First-principles data

Compound	Space group	System	experiment	Functional	Remark	Result
trigonal Al2As2GaP	P3m1	-	-	r2SCAN+D3(BJ)	-	computed largest gap near EF 1.623 eV; computed occupied-unoccupied gap 1.623 eV
SiGe	Cm	-	Si0.5Ge0.5 (alloy, amorphous): optical gap = 1.45 eV (film, hydrogenated a-Si,Ge:H, about 50 at.% Ge, glow discharge, Tauc plot)	HSE06@PBE	-	computed largest gap near EF 0.939 eV; computed occupied-unoccupied gap 0.939 eV
MgZn5O6	P3m1	neutral Zn vacancy (site 5 of 5), 36-atom cell	-	HSE03	doubtful: the moment doesn't fit the electron count, so bands are partly filled on this k-mesh	computed largest gap near EF 1.949 eV; computed occupied-unoccupied gap 0.000 eV; total magnetic moment per cell 1 μ_B; largest atomic spin magnetic moment 0.405 μ_B
2H-Se2W	P63/mmc	substitutional chlorine impurity at the selenium site, biaxial ε∥ = +4.5% on (0001), doping level 1/16	undoped Se2W (P63/mmc): band gap = 1.35 eV (295 K, optical absorption and photoresponse)	HSE06	-	computed largest gap near EF 0.357 eV; computed occupied-unoccupied gap 0.000 eV; total magnetic moment per cell 1 μ_B; largest atomic spin magnetic moment 0.395 μ_B
Mg4SeTe3	Cm	neutral Se vacancy, 32-atom cell	-	HSE06@PBE	doubtful	computed largest gap near EF 1.824 eV
trigonal AlAs3Ga2	P3m1	substitutional lead impurity at the gallium site (site 1 of 2), 1 out of 8	-	r²SCAN	-	computed largest gap near EF 0.464 eV; computed occupied-unoccupied gap 0.000 eV
wurtzite OZn	-	substitutional nitrogen impurity at the oxygen site, with 6.25% nitrogen	undoped OZn (P63mc): band gap = 3.2 eV (bulk)	HSE03	-	computed largest gap near EF 1.241 eV; computed occupied-unoccupied gap 0.643 eV; total magnetic moment per cell 1 μ_B; largest atomic spin magnetic moment 0.458 μ_B
trigonal GaInN4Sc2	P3m1	neutral scandium vacancy (site 2 of 2), 32 atoms per supercell	-	B3LYP	-	computed largest gap near EF 1.485 eV; computed occupied-unoccupied gap 1.485 eV; total magnetic moment per cell 1 μ_B; largest atomic spin magnetic moment 0.572 μ_B
rhombohedral Pb4S5Sn	R-3m	substitutional bromine impurity at the sulfur site (site 1 of 3), with 6.67% bromine	undoped Pb0.8Sn0.2S (alloy, Pnma): band gap = 1.22 eV (295 K, diffuse reflectance)	LAK	-	computed largest gap near EF 0.840 eV; computed occupied-unoccupied gap 0.000 eV
In2Ga2S3Se	P3m1	-	-	HSE06	-	computed largest gap near EF 1.668 eV; computed occupied-unoccupied gap 1.668 eV
tetragonal O2SbTl	P4mm	with -2.25% equibiaxial strain parallel to (001) in the ordered crystal's frame	-	LDA	-	computed largest gap near EF 1.093 eV; computed occupied-unoccupied gap 1.093 eV
tetragonal PbTiO3	P4mm	N substituting for O (1-fold site), 8.33% N	-	PBE	-	computed largest gap near EF 1.512 eV; computed occupied-unoccupied gap 0.000 eV
trigonal AlGa2P3	P3m1	neutral fluorine interstitial, 24 atoms per supercell	-	LDA	-	computed largest gap near EF 1.432 eV; computed occupied-unoccupied gap 0.000 eV
orthorhombic FeNa2O4	Cmcm	-	-	r²SCAN	-	computed largest gap near EF 1.315 eV; computed occupied-unoccupied gap 1.315 eV
monoclinic Mo2S7SeW2	Pm	neutral tungsten on the molybdenum site (next to 5 S and 1 Se), 24 atoms per supercell	-	GFN1-xTB (tight binding)	-	computed largest gap near EF 1.264 eV; computed occupied-unoccupied gap 1.264 eV
BiSSbTe2	-	neutral antimony on the tellurium site (next to 2 Bi and 1 Sb) in a sheet, 20 atoms per supercell	-	HSE06	-	computed largest gap near EF 0.997 eV; computed occupied-unoccupied gap 0.000 eV